Q: What does HSEsol give for Be5STe4 (R3m) (+2% biaxial strain in the (10-10) plane)?
A: The calculated electronic band gap is 2.15 eV.

Q: What does DFT (PBEsol) give for W7Ir (C2/m)?
A: The heat of formation is 0.07 eV atom⁻¹.

Q: What does DFT (r2SCAN) give for Al₂BP₂As (P3m1)?
A: The a-axis length is 3.710 Å, the c-axis lattice parameter is 9.218 Å, the theoretical density is 3.047 g cm⁻³, the mean nearest-neighbor separation is 2.188 Å, the shortest B–neighbor distance in the first coordination shell is 1.969 Å and the longest B–X distance (X = first-shell neighbor) is 1.969 Å.

Q: What does DFT (LDA) give for AgCuBeSiS₄ (I4̄) (remark: doubtful)?
A: The electron band mass is 0.48 m_e.

Task: estimate the hybrid DFT (HSE06) result for Al₂In₃P₅ (R3m).
Answer: heat of formation -0.47 eV atom⁻¹

Q: What does hybrid DFT (HSE06) give for wurtzite CdTe (P63mc) (+0.5% uniaxial strain along [0001])?
A: The a-axis length is 4.630 Å, the c-axis lattice parameter is 7.636 Å, the theoretical density is 5.622 g cm⁻³, the mean nearest-neighbor separation is 2.843 Å, the shortest Te–neighbor distance in the first coordination shell is 2.843 Å and the longest Te–X distance (X = first-shell neighbor) is 2.851 Å.
Experimentally, unstrained CdTe (P63mc) has a = 4.57, c = 7.47 Å. Experimentally, unstrained CdTe (wurtzite, P63mc) has a density of 5.9 g/cm³ (300 K).

Task: estimate the DFT (r2SCAN) result for ReV₃Ta₂ (R3̄m) (remark: without LO-TO splitting).
Answer: highest optical phonon frequency at Γ 423 1/cm

Q: What does DFT (PBEsol) give for ZnCu₂SiS₄ (Pmn2₁) (-0.75% isotropic strain within the (001) plane) (remark: without LO-TO splitting)?
A: The highest optical phonon frequency at Γ is 517 1/cm.